Compound & Symmetry & Case & Functional & Remark & Result & experimental value \\
\hline
CdS2Sn & P-3m1 & same cell size and shape as SnHgS2 & r2SCAN & - & electronic DOS in a window of about ±0.2 eV centered on the Fermi energy 0.208 states/eV per atom; average Fermi velocity 4.099 10⁵ m/s & - \\
Ca2YMg3 & P4/mmm & - & MS-B86bl & - & E_f -0.07 eV atom⁻¹ & - \\
1T-VS2 & P-3m1 & +1.12% shear strain between [11-20] and [0001] & rVV10 & - & electronic DOS in a window of about ±0.2 eV centered on the Fermi energy 0.571 states/eV per atom; average Fermi velocity 3.077 10⁵ m/s; degree of spin polarisation around EF 3.56 %; largest atomic spin magnetic moment 0.566 μ_B; strain energy 0.104 meV per atom; τ_shear 0.169 GPa & - \\
Si3Sn & P2/m & same cell size and shape as GeSi3 & r2SCAN & - & electronic DOS in a window of about ±0.2 eV centered on the Fermi energy 0.047 states/eV per atom & - \\
Ge5Si3 & R3m & ε_[11-20] = -1.2%, uniaxial & PBEsol & - & lowest Γ-point phonon frequency excluding acoustic modes (imaginary reported as negative) 56.35 cm⁻¹ & - \\
CNiTi & P-62m & - & PBEsol & - & E_f -0.48 eV atom⁻¹ & - \\
Cs4S5Se & Cm & - & r2SCAN & - & εs 7.3 & - \\
Ga3In3S2SeTe3 & P1 & - & HSE06+D3 & - & theoretical electronic band gap 1.31 eV & - \\
FrGaO2 & I-42d & -3.6% equibiaxial strain in (001) & r2SCAN & - & a-axis length 5.750 angstrom; c lattice constant 8.783 angstrom; density 7.428 g/cm³; average nearest-neighbor distance ⟨dNN⟩ 2.160 angstrom; min. Ga–1NN distance 1.837 angstrom; longest Ga–neighbour distance in the first coordination sphere 1.837 angstrom & - \\
MoPt2 & Immm & ε_[100] = -1.5%, uniaxial & LDA & without LO-TO splitting & ω_max(Γ) 197 cm⁻¹ & - \\
Be2Cd3Se2Te3 & Imm2 & under 2 GPa pressure & MACE-MPA-0 (machine-learned potential) & - & average volume per atom 27.0 Å³/atom & - \\
CuPdScSn & F-43m & - & r2SCAN & - & a-axis length 6.465 angstrom; density 8.203 g/cm³; average nearest-neighbor distance ⟨dNN⟩ 2.799 angstrom & - \\
Al2Ir2La & I4/mmm & same cell size and shape as LaIr2Ga2 & LDA & - & electronic DOS in a window of about ±0.2 eV centered on the Fermi energy 0.503 states/eV per atom & - \\
Cu2NiSn2 & P-6m2 & +2.4% shear deformation between [1-100] and [0001] & r2SCAN & - & electronic DOS in a window of about ±0.2 eV centered on the Fermi energy 0.244 states/eV per atom; strain energy 1.383 meV per atom; τ_shear 1.121 GPa & - \\
BiGaO6W & P312 & - & PBEsol & - & electron effective mass 0.68 m0 & - \\
GaS & R3m & - & r2SCAN+D3(BJ) & - & average volume per atom 21.4 Å³/atom & GaS (P63/mmc): volume 21.57 Å³/atom (diffraction) \\
CaPt2Ti2 & I4/mmm & same cell size and shape as CaZr2Pt2 & HSEsol & - & electronic DOS in a window of about ±0.2 eV centered on the Fermi energy 0.453 states/eV per atom & - \\
Cd2GaNaO4 & I-42m & - & r2SCAN+rVV10 & doubtful: it relaxed to a cell whose proportions differ from the given one's by over 8% & average volume per atom 14.1 Å³/atom & - \\
Al3Pd2Y & P6/mmm & +3% biaxial strain in (10-10), no Poisson relaxation & PBEsol & - & electronic DOS in a window of about ±0.2 eV centered on the Fermi energy 0.428 states/eV per atom; strain energy 27.54 meV per atom; average in-plane normal stress (+ tensile, − compressive) 7.938 GPa & - \\
HfPdNiCu & Pmmm & - & r2SCAN & - & density 11.84 g/cm³; average nearest-neighbor distance ⟨dNN⟩ 2.631 angstrom; a-axis length 3.635 angstrom; length of lattice vector b 3.804 angstrom; c lattice constant 4.129 angstrom; mean distance between the palladium site and the 12 closest atoms 2.730 angstrom & - \\
Ba3Mg3Pd3Zn2Cd & Cm & - & PBEsol & - & longitudinal wave velocity of the polycrystalline aggregate 3.316 km/s; transverse wave speed cT in a polycrystalline solid 1.722 km/s; θD from the mean sound velocity 193.5 K & - \\
rock-salt CaTe & Fm-3m & - & r2SCAN & - & mean electronic dielectric constant ε∞ 5.881; n∞ (orientational average) 2.425; ne − no 0.000 & - \\
AlO4W & C2/m & +1% equibiaxial strain in (010) & HSE06 & - & theoretical lowest direct band-gap energy E_dir 2.365 eV; strain energy 3.203 meV per atom; average in-plane normal stress (+ tensile, − compressive) 5.153 GPa & - \\
ZrNb5C6 & P4/mmm & - & r2SCAN & - & electronic DOS in a window of about ±0.4 eV centered on the Fermi energy 0.345 states/eV per atom & - \\